First-principles data

[LDA+U] SrMgTi2O6 [Fm-3m]: volume per atom = 11.2 A^3/atom
[DFT-LDA] orthorhombic V3WC4 [Pmm2, #25]: volume per atom = 9.2 A^3/atom
[mBEEF] Cu3Ga [Pm-3m]: volume per atom = 12.2 A^3/atom
[MACE-MPA-0 (machine-learned potential)] Sc2Co2MnFeGe4 [C222] (remark: not the ground state): volume per atom = 15.1 A^3/atom
[WC] rhombohedral ZnMg5O6 [R32, #155], +0.5% (0001) biaxial strain: volume per atom = 11.4 A^3/atom
[r2SCAN meta-GGA] BaZrF6 [Cmme], +1.5% biaxial strain in the (001) plane: volume per atom = 15.2 A^3/atom; vs measured: unstrained BaZrF6 (Cmme): volume 15.02 Å³/atom (293 K, diffraction)
[HSE12] monoclinic Au5Pt [C2/m, #12], at 4 GPa: volume per atom = 16.7 A^3/atom
[HSE06 hybrid DFT] orthorhombic Mo6TaTi [Amm2, #38]: volume per atom = 15.7 A^3/atom
[TPSS] TaRu3Si2 [P4/mmm]: volume per atom = 13.5 A^3/atom
[HSE06 hybrid DFT] orthorhombic Pt5V [Cmmm, #65]: volume per atom = 15.0 A^3/atom
[DFT (PBEsol)] orthorhombic PbGe2S6 [Fdd2, #43]: volume per atom = 27.1 A^3/atom
[r2SCAN meta-GGA] rhombohedral ZnAuNiY [R3m, #160]: volume per atom = 18.3 A^3/atom
[r2SCAN meta-GGA] RhAuCuZn [Pmmm]: volume per atom = 13.9 A^3/atom
[r2SCAN meta-GGA] rhombohedral HgNa3F6 [R3, #146], at 8 GPa: volume per atom = 12.4 A^3/atom
[r2SCAN meta-GGA] chalcopyrite ZnSnP2 [I-42d]: volume per atom = 22.6 A^3/atom
[PET-MAD-S 1.6 (machine-learned potential)] tetragonal HgCd2MgSe4 [I-42m, #121], +2.4% (001) biaxial strain: volume per atom = 28.8 A^3/atom
[PBEsol+D3(BJ)] hexagonal KSe [P-6m2, #187]: volume per atom = 30.6 A^3/atom
[HSE06 hybrid DFT] tetragonal Zn2HgCdSe4 [P-42m, #111]: volume per atom = 26.0 A^3/atom
[DFT (PBEsol)] orthorhombic NbTa2Li3O9 [Cmmm, #65]: volume per atom = 12.1 A^3/atom
[PET-OMAD-S (machine-learned potential)] tetragonal PdNiO2 [I4122, #98]: volume per atom = 10.9 A^3/atom
[HSE06 hybrid DFT] monoclinic Cd3Ca2SrO6 [C2/m, #12]: volume per atom = 13.9 A^3/atom
[DFT (PBEsol)] K6O2S [P-31m]: volume per atom = 30.1 A^3/atom
[r2SCAN meta-GGA] KRb2ScCl6 [R-3]: volume per atom = 31.2 A^3/atom
[r2SCAN meta-GGA] V [Im-3m]: volume per atom = 13.2 A^3/atom; vs measured: volume 13.83 Å³/atom (diffraction)
[DFT (PBEsol)] Cs2InBiCl6 [Fm-3m]: volume per atom = 35.0 A^3/atom
[MACE-MPA-0 (machine-learned potential)] tetragonal Ag5Hf [P4/mmm, #123]: volume per atom = 18.7 A^3/atom
[r2SCAN meta-GGA] orthorhombic Mo2NbC2N [Amm2, #38]: volume per atom = 10.5 A^3/atom
[HSE06 hybrid DFT] cuprite Cu2O: volume per atom = 13.1 A^3/atom; vs measured: volume 12.97 Å³/atom (diffraction)
[r2SCAN meta-GGA] monoclinic Ag2KCs3As2 [Pm, #6]: volume per atom = 35.4 A^3/atom
[HSE06 hybrid DFT] trigonal GaCuAu [P3m1, #156]: volume per atom = 15.3 A^3/atom
[MACE-MPA-0 (machine-learned potential)] monoclinic Al4Au4VNb3 [C2/m, #12]: volume per atom = 16.5 A^3/atom
[AM05] NiAs-type PtSn [P63/mmc]: volume per atom = 20.0 A^3/atom; vs measured: volume 19.78 Å³/atom (diffraction)